Simulation summary

Na2Be2O3 in #14 | PBE0@PBE | calculated max. energy gap near E_F: 6.964 eV | calculated energy gap between occupied and unoccupied states: 6.964 eV
Cd2HgS2Se in #156, neutral mercury-on-cadmium antisite (Hg_{Cd}) (next to 3 S and 1 Se), 24 atoms/cell | hybrid DFT (HSE06) | calculated max. energy gap near E_F: 0.970 eV | calculated energy gap between occupied and unoccupied states: 0.970 eV
beta-gallium selenide in #194, at a (0001) biaxial strain of -0.8% | PBE+D3 | calculated max. energy gap near E_F: 1.108 eV | calculated energy gap between occupied and unoccupied states: 1.108 eV [expt.: unstrained GaSe (P63/mmc): band gap 2.0 eV]
MgZnO2 in #166, neutral oxygen-site vacancy (V_{O}), 52 atoms/cell | hybrid DFT (HSE06) | calculated max. energy gap near E_F: 3.004 eV | calculated energy gap between occupied and unoccupied states: 3.004 eV [expt.: Mg0.5Zn0.5O (alloy): band gap 4.5 eV (film)]
aluminum sulfide (Al2S3) in #9, neutral sulfur-site vacancy (V_{S}) (site 1 of 3), 30 atoms/cell | DFT-PBEsol | calculated max. energy gap near E_F: 2.634 eV | calculated energy gap between occupied and unoccupied states: 2.634 eV [expt.: undoped Al2S3 (α, P61): band gap 4.1 eV (300 K)]
RbMg4ScAs4 in #10 | HSEsol | calculated max. energy gap near E_F: 1.035 eV | calculated energy gap between occupied and unoccupied states: 1.035 eV
TaNbO5 in #6, hydrogen substituting for oxygen (H_{O}) (next to 2 Ta), on 1 of 20 sublattice sites | DFT-PBEsol | calculated max. energy gap near E_F: 1.992 eV | calculated energy gap between occupied and unoccupied states: 0.000 eV
GST124 (GeSb2Te4), neutral tellurium-on-germanium antisite (Te_{Ge}) in a sheet, 28 atoms/cell | HSE06@PBE | calculated max. energy gap near E_F: 0.625 eV | calculated energy gap between occupied and unoccupied states: 0.625 eV
kieserite-type MgH2SeO5 | HSE06@PBE | calculated max. energy gap near E_F: 5.746 eV | calculated energy gap between occupied and unoccupied states: 5.746 eV
AlPb2TaO6 in #25 | DFT (r2SCAN) | calculated max. energy gap near E_F: 1.884 eV | calculated energy gap between occupied and unoccupied states: 1.884 eV
Si in P-3m1 | GFN1-xTB (tight binding) | calculated max. energy gap near E_F: 0.459 eV | calculated energy gap between occupied and unoccupied states: 0.459 eV [expt.: Si (diamond-type): band gap 1.1 eV (indirect)]
Si3GeSn2 in #44, phosphorus substituting for silicon (P_{Si}) (next to 4 Sn), on 1 of 15 sublattice sites | RPBE | calculated max. energy gap near E_F: 0.302 eV | calculated energy gap between occupied and unoccupied states: 0.000 eV
disodium hydrogen phosphate (Na2HPO4) in #4 | DFT (r2SCAN) | calculated max. energy gap near E_F: 5.730 eV | calculated energy gap between occupied and unoccupied states: 5.730 eV
Sc2InAlN4 in Pmm2, Ga substituting for Al, 1 in 4 | B3LYP | calculated max. energy gap near E_F: 2.894 eV | calculated energy gap between occupied and unoccupied states: 2.894 eV
Sb2O5 in C2/c, As substituting for Sb, 1 in 8 | PBE+D3(BJ) | calculated max. energy gap near E_F: 0.829 eV | calculated energy gap between occupied and unoccupied states: 0.829 eV [expt.: Sb2O5 (phase not stated): band gap 3.0 eV (anodic passive film on the metal)]
Hf3Si3N8 in #146, carbon substituting for nitrogen (C_{N}) (next to 3 Si), doped with 12.5% carbon | hybrid DFT (HSE06) (remark: doubtful) | calculated max. energy gap near E_F: 1.832 eV